Computed values

Calculations on Li2TaNbS6 in Pmc21 with rev-vdW-DF2 yield a ΔEf of -1.2 eV/atom.

Calculations on Ti3Ag in #221 with PBE yield a cell volume per atom of 17 Å3/atom. Experimentally, Ti3Ag (P4/mmm) has a volume of 17.31 Å³/atom (diffraction).

Calculations on HfO2 in #137 with PET-OMat-S (machine-learned potential) yield an elastic modulus C44 of 12.76 GPa and a Poisson's ratio (Voigt–Reuss–Hill average) of 0.359. Experiment gives HfO2 (phase not stated) a Poisson's ratio of 0.25 (bulk value).

Calculations on Mn4OF6 in Ccce with r²SCAN yield a net spin moment of 0.0 Bohr magnetons per atom.

With r²SCAN, we obtain for NbSnS2 in #194 (at 3 GPa) an electronic DOS in a window of about ±0.2 eV centered on the Fermi energy of 0.312 states/eV per atom.

With MACE-MPA-0+D3(BJ) (machine-learned potential), we obtain for ZnSnO2 in #99 (remark: doubtful: the cell is unstable against strain in DFT) an elastic modulus C11 of 101.2 GPa, an elastic modulus C12 of 63.91 GPa, an elastic modulus C13 of 6.48 GPa, an elastic modulus C33 of 17.65 GPa and an elastic modulus C44 of -1.98 GPa.

With PBEsol, we obtain for LaSb2FeO6 in #146 (at 7.5 GPa) a cell volume per atom of 13 Å3/atom.

Calculations on InSbPAs in #25 with PET-OMat-S (machine-learned potential) (remark: doubtful: it relaxed to a cell whose proportions differ from the given one's by over 8%) yield a ΔEf of 0.0 eV/atom.